Calculated properties

SiGe [Pmna], -1% biaxial strain in the (001) plane / Tersoff (force field) (remark: without LO-TO splitting) / highest Γ-point phonon frequency 525 cm^-1 [experiment: Si0.5Ge0.5 (diamond-type random alloy, Fd-3m): highest zone-centre phonon = 490 cm⁻¹ (film, 300 K, Raman scattering)]
MgAl₂O₄ (magnesium aluminum oxide) [Imma] / DFT (PBE) (remark: without LO-TO splitting) / highest Γ-point phonon frequency 735 cm^-1 [experiment: MgAl2O4 (cubic spinel, Fd-3m): highest zone-centre phonon = 768 cm⁻¹ (single crystal, confocal Raman)]
gallium aluminum nitride Ga₅AlN₆ [Cm] / PET-MAD-S 1.6 (machine-learned potential) (remark: without LO-TO splitting) / highest Γ-point phonon frequency 744 cm^-1
tungsten hafnium oxide W₃HfO₈ [P2/m] / PET-OMAD-S (machine-learned potential) (remark: without LO-TO splitting) / highest Γ-point phonon frequency 723 cm^-1
CaLi2 [I4/mmm] / DFT (PBEsol) (remark: without LO-TO splitting) / highest Γ-point phonon frequency 301 cm^-1
BN (boron nitride) [Fmm2], [010] axis strained uniaxially by +2% / rev-vdW-DF2 (remark: without LO-TO splitting) / highest Γ-point phonon frequency 1342 cm^-1 [experiment: unstrained BN (hexagonal, AA' stacking, P63/mmc): highest zone-centre phonon = 1366 cm⁻¹ (Raman spectroscopy)]
ordered BaZr₀.₅Ti₀.₅O₃ [P4/mmm], under biaxial strain of +1% in the (100) plane, other dimensions fixed / rigid-ion Morse (force field) (remark: without LO-TO splitting) / highest Γ-point phonon frequency 872 cm^-1
manganese chromium carbide MnCrC₂ [Amm2] / PET-OMat-S (machine-learned potential) (remark: without LO-TO splitting) / highest Γ-point phonon frequency 905 cm^-1
ordered Ge₀.₂₅Si₀.₇₅ [Pmn2₁], under biaxial strain of +3% in the (010) plane, other dimensions fixed / SevenNet-l3i5 (machine-learned potential) (remark: without LO-TO splitting) / highest Γ-point phonon frequency 413 cm^-1 [experiment: Ge0.25Si0.75 (diamond-type random alloy, Fd-3m): highest zone-centre phonon = 502 cm⁻¹ (film, 300 K, Raman scattering)]
B20 osmium monosilicide / r2SCAN meta-GGA (remark: without LO-TO splitting) / highest Γ-point phonon frequency 479 cm^-1
cadmium mercury telluride Cd₂HgTe₃ [I-4m2] / revPBE (remark: without LO-TO splitting) / highest Γ-point phonon frequency 135 cm^-1
MgTiO₃ (magnesium metatitanate) [Pm-3m], at 8 GPa / BLYP (remark: without LO-TO splitting) / highest Γ-point phonon frequency 667 cm^-1 [experiment: MgTiO3 (R-3) at ambient pressure: highest zone-centre phonon = 714 cm⁻¹ (powder, 293 K, Raman spectroscopy)]
CdHgSSe [P3m1], +2% biaxial strain in the (0001) plane, other dimensions held / DFT-LDA (remark: without LO-TO splitting) / highest Γ-point phonon frequency 245 cm^-1
Mg₂SiO₄ (dimagnesium silicate) [P-3m1], [0001] axis strained uniaxially by -1% / rigid-ion Morse (force field) (remark: without LO-TO splitting) / highest Γ-point phonon frequency 892 cm^-1 [experiment: unstrained Mg2SiO4 (spinel, Fd-3m): highest zone-centre phonon = 837 cm⁻¹ (powder, micro-Raman)]
GaAlN2 [R3m], +3% biaxial strain in the (11-20) plane, other dimensions held / DFT (PBEsol) (remark: without LO-TO splitting) / highest Γ-point phonon frequency 645 cm^-1
ordered W₀.₂₅Mo₀.₇₅S₂ [P-6m2], biaxially strained by -1.6% in the (0001) plane / rVV10 (remark: without LO-TO splitting) / highest Γ-point phonon frequency 453 cm^-1
wurtzite gallium(III) nitride / DFT (PBE) (remark: without LO-TO splitting) / highest Γ-point phonon frequency 654 cm^-1 [experiment: highest zone-centre phonon = 692 cm⁻¹ (300 K, inelastic x-ray scattering)]
titanium niobium vanadium oxide Ti₂NbVO₈ [Cm] / PET-OMat-S+D3(BJ) (machine-learned potential) (remark: without LO-TO splitting) / highest Γ-point phonon frequency 856 cm^-1
BrCl₂K₃ [P-3m1], biaxially strained by -1% in the (0001) plane / CHGNet 0.3.0 (machine-learned potential) (remark: without LO-TO splitting) / highest Γ-point phonon frequency 112 cm^-1
ordered Cd₀.₅Zn₀.₅S [P-4m2], constrained to the CdZnSe₂ lattice / DFT (PBE) (remark: without LO-TO splitting) / highest Γ-point phonon frequency 240 cm^-1
BiCl₆CsRbTl [F-43m] / PET-MAD-S 1.6 (machine-learned potential) (remark: without LO-TO splitting) / highest Γ-point phonon frequency 273 cm^-1
In₂NP [Pmc2₁], [100] axis strained uniaxially by +1% / DFT (PBEsol) (remark: without LO-TO splitting) / highest Γ-point phonon frequency 512 cm^-1
Ga5Sb4As [R3m] / PET-OMat-S (machine-learned potential) (remark: without LO-TO splitting) / highest Γ-point phonon frequency 238 cm^-1
CO₂ (carbon dioxide) [Fd-3m] / DFT (PBEsol) (remark: without LO-TO splitting) / highest Γ-point phonon frequency 1377 cm^-1 [experiment: CO2 (alpha-CO2 (cubic), Pa-3): highest zone-centre phonon = 2344 cm⁻¹ (film, 65 K, infrared transmission spectroscopy)]